Simulation summary

Within DFT-r2SCAN, copper hafnium oxide (CuHf2O5) [Pnma] is found to have a density of 8.38 g/cc, a formation energy with respect to competing phases of 122 meV/atom and a crystal binding energy relative to isolated atoms of 6.77 eV atom⁻¹.

Within r²SCAN+U, iron oxide (Fe3O4) [Ama2] is found to have an E_f of -1.6 eV atom⁻¹. When Fe3O4 (magnetite, α, Fd-3m) is measured, the formation enthalpy is -1118.4 kJ/mol (298 K).

Within DFT-r2SCAN, Al4 Be1 Mg1 N8 Si2(0 1 0) [P1] is found to have a surface energy per unit area of 1.9 J m-2.

Within DFT-HSE06, barium technetium oxide (BaTcO3) [P63mc] is found to have a calculated minimum direct energy gap of 2.76 eV.

strontium cadmium hafnium oxide (SrCdHf2O6) [Pmn21] was studied in derived from the RPA on the volume (on r²SCAN's orbitals), where its ρ_RPA equals 8.38 g/cc.

Within DFT-HSE06, Si2 Te3 [R-3] is found to have a calculated minimum direct energy gap of 1.83 eV and a calculated band gap with SOC of 1.84 eV. In the lab, Si2 Te3 (hexagonal, P-31c) shows a band gap of 1.89 eV.

intermetallic Ag5Al [Cmmm] (spin polarisation off) was studied in DFT-r2SCAN, where its density equals 9.29 g/cc, its crystal binding energy relative to isolated atoms equals 3.01 eV atom⁻¹ and its DOS(EF) equals 0.277 per eV per atom.

Cd1 Cu1 Ir1 Ru1 Sc4 [P4/mmm] was studied in r²SCAN+rVV10, where its total magnetic moment per atom equals 0.0 μB per atom.

zirconium platinum antimonide (Zr3Pt4Sb4) [Cm] was studied in HSE06 with spin-orbit coupling, where its calculated bandgap equals 1.0 eV.

Within DFT-r2SCAN, gadolinium zinc oxide (Gd2Zn2O5) [Pnma] is found to have an atomic volume of 13 Å^3/atom.

RbCuCoO2 [Fmmm] was studied in r²SCAN+U, where its calculated minimum direct energy gap equals 2.29 eV.

Within DFT-r2SCAN, lanthanum hafnium nitride (La3Hf4N3) [P-3] is found to have a density of 9.50 g/cc, a formation energy with respect to competing phases of 91 meV/atom, a crystal binding energy relative to isolated atoms of 6.26 eV atom⁻¹ and a DOS(EF) of 0.52 per eV per atom.

strontium zirconium oxide (Sr3ZrO5) [P-1] was studied in DFT-r2SCAN, where its total magnetic moment per atom equals 0.0 μB per atom.

Y2ZrGeSe6 [C2/m] was studied in r²SCAN+rVV10, where its atomic volume equals 27 Å^3/atom.

Within a learned potential, on a structure that the potential relaxed and DFT didn't, CuMnAsO4 [Cmcm] is found to have a mean atomic volume of the structure optimised with a machine-learned potential and not with DFT of 11.57 Å^3/atom, a formation energy from a machine-learning potential on its own relaxed structure without DFT relaxation of -1.533 eV atom⁻¹ and a MLIP energy above competing phases (MLIP-relaxed structure, no DFT relaxation) of 11 meV/atom.

K8Ru4Nb3SbO24 [Pm-3m] was studied in DFT-r2SCAN, where its E_f equals -1.9 eV atom⁻¹.

iridium silicide (Ir2Si3) [P63/mmc] was studied in DFT-r2SCAN, where its total magnetic moment per atom equals 0.0 μB per atom.

AlB2-type CrB2 [P6/mmm] (double counting: fixed, bands: r2scan, kelvin: 600) was studied in r²SCAN+DMFT at 600 K with a fixed double counting, paramagnetic, where its charge gap of the paramagnetic DMFT solution equals 0.0 eV, its largest long-time local moment (z component, paramagnetic DMFT) equals 1.03 μ_B and its maximum root-mean-square z component of the instantaneous local moment in DMFT equals 2.14 μ_B. In the lab, CrB2 (P6/mmm) shows a band gap of 0 eV (a metal, no gap).

copper tungsten oxide (Cu3WO5) [Pc] was studied in r²SCAN+U, where its atomic volume equals 13 Å^3/atom.

Ge1 O4 Ti1 [Cmcm] was studied in DFT-r2SCAN, where its E_f equals -2.4 eV atom⁻¹.

Ba1 Bi3 Fe5 K2 Mn1 O15 [Pmmn] was studied in DFT-r2SCAN, where its density equals 6.65 g/cc, its formation energy with respect to competing phases equals 39 meV/atom and its crystal binding energy relative to isolated atoms equals 4.69 eV atom⁻¹.

Cd1 O4 Se1 [Cmcm] was studied in r²SCAN+rVV10, where its E_f equals -1.0 eV atom⁻¹. In the lab, Cd1 O4 Se1 (phase not stated) shows a formation enthalpy of -151.3 kcal/mol (298 K).

Mo1 O4 Sb1 [Pna21] was studied in r²SCAN+U (remark: the magnetic order is undecided), where its total magnetic moment per atom equals 0.2 μB per atom.

Within DFT-r2SCAN, lanthanum yttrium silicide (La3Y2Si5) [C2/m] is found to have a calculated bandgap of 0.0 eV.

The (0 1 1) face of magnesium vanadium oxide (MgV2O5) [Cmcm] was studied in DFT-r2SCAN, where its surface energy per unit area equals 0.8 J m-2.

Bi1 Si3 Sn3 [P3] was studied in DFT-r2SCAN, where its atomic volume equals 29 Å^3/atom.

molybdenum boride (Mo3B) [P42/n] was studied in DFT-r2SCAN, where its total magnetic moment per atom equals 0.0 μB per atom.

zirconium iron beryllium silicide (Zr3Fe3BeSi2) [P-62m] was studied in DFT-r2SCAN, where its bulk modulus B0 equals 138 GPa.

Within DFT-r2SCAN, O8 Po1 W2 [Fd-3m] is found to have a total magnetic moment per atom of 0.0 μB per atom.

intermetallic Mn3Be [Fm-3m] was studied in DFT-r2SCAN, where its atomic volume equals 13 Å^3/atom.

Within r²SCAN+U, LiMnPO4 [Pnma] is found to have an atomic volume of 11 Å^3/atom. When LiMnPO4 (Pnma) is measured, the volume is 10.81 Å³/atom (diffraction).

RhVS4 [P-1] was studied in r²SCAN+rVV10, where its E_f equals -0.7 eV atom⁻¹.